First-principles data

Compound	Space group	System	Method	Remark	Result	observed
SnTiMoTe6	Cm, No. 8	-	LAK	doubtful	near-Fermi-level density of states (DOS, window half-width ≈ 0.2 eV) 0.432 states/eV per atom	-
B2 CoAl	Pm-3m, No. 221	-	DFT-PBE	-	near-Fermi-level density of states (DOS, window half-width ≈ 0.2 eV) 0.415 states/eV per atom; mean Fermi velocity ⟨vF⟩ 3.184 10⁵ m/s	-
SrMgHfZrO6	Pmm2	at 8 GPa	HSE06@PBE	-	calculated E_gap 4.47 eV	-
RbFe2Bi2	I4/mmm, No. 139	spins ferromagnetic	PW91	-	magnetic moment per atom 0.88 μ_B/atom	-
MgCdCo4O6	P3m1, No. 156	+2.25% biaxial strain in the (0001) plane	DFT-PBE	-	magnetic moment per atom 1.00 μ_B/atom	-
Au2ZnSnSe4	I-42m, No. 121	-	DFT-PBEsol	doubtful	near-Fermi-level density of states (DOS, window half-width ≈ 0.2 eV) 0.147 states/eV per atom	-
GaIn2BSb4	Pm, No. 6	-	DFT-PBE	-	crystallographic density Dx 5.546 g/cm³; average nearest-neighbor distance 2.551 Å; a 7.279 Å; b 4.333 Å; c 7.568 Å; angle between the a and c axes of the conventional cell 90.06 °	-
alpha-NiS	P63/mmc	-0.75% uniaxial strain along [1-100]	PET-OMat-S (machine-learned potential)	-	mean atomic volume 13.3 A^3/atom	unstrained NiS (P63/mmc): volume 13.60 Å³/atom (diffraction)
MnFePdPt	Pmm2	-	DFT (LDA)	not the ground state	mean atomic volume 13.2 A^3/atom	-
BiAsSe2Te	-	2D sheet	DFT (LDA)	doubtful	E_vac − E_VBM 6.11 eV	-
A15 V3Ge	Pm-3n, No. 223	-	DFT-PBEsol	-	near-Fermi-level density of states (DOS, window half-width ≈ 0.2 eV) 1.501 states/eV per atom	-
Ba2TiSnO6	P4/mmm, No. 123	-3% biaxial strain in the (001) plane	rigid-ion Morse (force field)	-	elastic strain energy 21.92 meV atom⁻¹; mean in-plane normal stress in the tension-positive convention -9.218 GPa	-
Al2AsSb	P-4m2, No. 115	+1% uniaxial strain along [110]	DFT-PBEsol	-	softest optical mode frequency at q = 0 (negative if unstable) 74.30 1/cm	-
arsenopyrite FeAsS	-	+6.75% shear strain between [100] and [010]	DFT-PBEsol	doubtful	direction-averaged hole mass mh (harmonic mean) 1.575 mₑ	-
Al2NAs	Cm, No. 8	on the lattice of Ga2NAs	DFT-PBEsol	-	near-Fermi-level density of states (DOS, window half-width ≈ 0.4 eV) 0.065 states/eV per atom	-
SnGe3	P-6m2, No. 187	-	MACE-MPA-0 (machine-learned potential)	without LO-TO splitting	top zone-centre optical mode 251 1/cm	-